First-principles data

1. HfZr2TiO8 [C222]: PET-OMat-S (machine-learned potential) cell volume per atom 13.8 A^3/atom
2. hexagonal close-packed Li, uniaxially strained by -2% along [11-20]: MEAM (force field) (remark: without LO-TO splitting) top zone-centre optical mode 254 cm-1
3. kappa-phase Hf9W4S, (0001)-plane biaxial strain: +2%: GGA-PBEsol cell length a 8.756 Å, lattice parameter c 8.357 Å, crystallographic density Dx 14.21 g/cm^3, average nearest-neighbor distance 2.721 Å, min. Hf–1NN distance 2.656 Å, maximum first-shell bond length around hafnium 3.264 Å
4. SnSe (tin selenide), 2D slab, both in-plane lattice constants changed by -1%: revPBE valence band maximum below the vacuum level 4.30 eV
5. Mg2CdZnO4 (magnesium cadmium zinc oxide) [No. 123], (110)-plane biaxial strain: -2%: LAK theoretical minimum direct energy gap 3.335 eV
6. SnGe7 (tin germanide) [No. 25], (001)-plane biaxial strain: +0.8%: GFN1-xTB (tight binding) theoretical bandgap 0.00 eV; vs experiment: SnGe7 (alloy, Fd-3m): band gap = 0.46 eV (film, 295 K, photoluminescence peak)
7. HfNbCN [No. 5]: GGA-PBEsol ΔEf -1.22 eV per atom
8. GeZrO4 [Cmmm], +2% uniaxial strain along [010]: GW (G0W0@LDA) theoretical bandgap 3.11 eV